Computed values

With LDA, we obtain for chalcopyrite copper aluminum ditelluride (remark: doubtful: it includes the strain energy of another functional's geometry) a formation enthalpy of -0.21 eV per atom.

With OFR2, we obtain for Hf<sub>2</sub>CoPd (Amm2) (remark: doubtful: it includes the strain energy of another functional's geometry) a formation enthalpy of -0.51 eV per atom.

With PET-OMat-S (machine-learned potential), we obtain for Fe<sub>2</sub>CoPt (P-6m2) a formation enthalpy of 0.00 eV per atom.

With vdW-DF-cx, we obtain for VRh (Cmmm) (remark: doubtful: it includes the strain energy of another functional's geometry) a formation enthalpy of -0.39 eV per atom.

With SevenNet-l3i5 (machine-learned potential), we obtain for RbKNb<sub>2</sub>O<sub>6</sub> (Amm2) (2 + 2 superlattice) a formation enthalpy of -2.41 eV per atom.

Calculations on Li<sub>2</sub>LaYCu<sub>4</sub>P<sub>4</sub> (P-3m1) (2 + 2 superlattice) with PET-MAD-S 1.6 (machine-learned potential) yield a formation enthalpy of -0.91 eV per atom.

With PET-OMAD-S (machine-learned potential), we obtain for Pb3SnSe2S2 (Pmm2) (2 + 2 superlattice) a formation enthalpy of -0.51 eV per atom.

Calculations on TaRh (Pmma) with AM05 yield a formation enthalpy of -0.45 eV per atom.

Calculations on scheelite-type barium tungstate with MS2 (remark: doubtful: it includes the strain energy of another functional's geometry) yield a formation enthalpy of -2.65 eV per atom. Experimentally, it has a formation enthalpy of -402 kcal/mol (298 K).

Calculations on PtAuNiGa (P4/mmm) (2 + 2 superlattice) with r2SCAN (remark: doubtful: it includes the strain energy of another functional's geometry) yield a formation enthalpy of -0.24 eV per atom.

Calculations on CoNi<sub>3</sub>Se<sub>2</sub>S<sub>2</sub> (P-42m) (2 + 2 superlattice) with PBEsol yield a formation enthalpy of -0.35 eV per atom.

With r2SCAN, we obtain for TaNb<sub>2</sub>SiGe (Cmmm) (2 + 2 superlattice) a formation enthalpy of -0.58 eV per atom.

Calculations on SrYLuH<sub>8</sub> (Pmm2) (2 + 2 superlattice) with PBEsol yield a formation enthalpy of -0.41 eV per atom.

With SCAN, we obtain for Ti<sub>6</sub>HfAl (P-6m2) (1 + 1 superlattice) (remark: doubtful: it includes the strain energy of another functional's geometry) a formation enthalpy of -0.08 eV per atom.

With PBEsol, we obtain for HgAsP (Pbcm) (2 + 2 superlattice) (remark: doubtful: the k-mesh, or the interpolation on it, may be too coarse) a formation enthalpy of 0.05 eV per atom.

With r2SCAN, we obtain for Zr<sub>2</sub>Fe<sub>7</sub> (C2/m) (remark: doubtful: it includes the strain energy of another functional's geometry) a formation enthalpy of -0.09 eV per atom.

With r2SCAN, we obtain for TaNbZn<sub>4</sub>Tl<sub>2</sub> (P4/mmm) (2 + 2 superlattice) a formation enthalpy of 0.15 eV per atom.

With LDA, we obtain for MgZnSn2Sb4 (P2221) (2 + 2 superlattice) (remark: doubtful: it includes the strain energy of another functional's geometry) a formation enthalpy of -0.05 eV per atom.

Calculations on La<sub>2</sub>TeSO<sub>2</sub> (C2/m) (4 + 4 superlattice) with SevenNet-l3i5 (machine-learned potential) yield a formation enthalpy of -2.54 eV per atom.

Calculations on La2PdPtGe4 (Amm2) (1 + 1 superlattice) with PBEsol yield a formation enthalpy of -0.93 eV per atom.

With MACE-MPA-0 (machine-learned potential), we obtain for Zr<sub>2</sub>Al<sub>3</sub> (Fdd2) a formation enthalpy of -0.52 eV per atom. Experiment gives it a formation enthalpy of -270 kJ/mol, or -0.57 eV/atom (Knudsen effusion).

Calculations on Ru<sub>2</sub>SiGe (P-3m1) (3 + 3 superlattice) with rSCAN (remark: doubtful: it includes the strain energy of another functional's geometry) yield a formation enthalpy of -0.41 eV per atom.

Calculations on Mg2ZnCdSSe3 (Cm) (2 + 2 superlattice) with PET-OMAD-S (machine-learned potential) yield a formation enthalpy of -0.95 eV per atom.

With r2SCAN, we obtain for TiCoNiAl<sub>2</sub> (Pc) (2 + 2 superlattice) (remark: doubtful: it includes the strain energy of another functional's geometry) a formation enthalpy of -0.18 eV per atom.